{"compound": "C13H8Cl2O", "space_group": "C2/c", "method": "r2SCAN+rVV10", "volume per atom [Å³/atom]": 11, "measured": "volume = 11.50 Å³/atom (diffraction)"}
{"compound": "MgPdSn", "space_group": "P-62m", "method": "r2SCAN", "volume per atom [Å³/atom]": 19}